Simulation summary

## cubic BaO3Ti
HSEsol results
calculated smallest direct gap: 3.176 eV
experimental value: band gap = 3.41 eV (thermal gap from high-temperature equilibrium conductivity (above 600 C), conductivity minimum vs PO2)

## cubic perovskite KO3Ta, [111] axis strained by -4.5%, remaining dimensions unchanged
DFT-r2SCAN results
calculated smallest direct gap: 3.106 eV
experimental value: unstrained KO3Ta (Pm-3m): smallest direct gap = 4.15 eV (295 K, spectroscopic ellipsometry)

## O4SnZr (P-3m1), under biaxial strain of -0.75% in the (0001) plane
HSE06@PBE results
calculated smallest direct gap: 3.889 eV

## AlAs4Ga2In (P-4m2), uniaxial [110] strain of -1.5%
DFT-PBEsol results
calculated smallest direct gap: 0.308 eV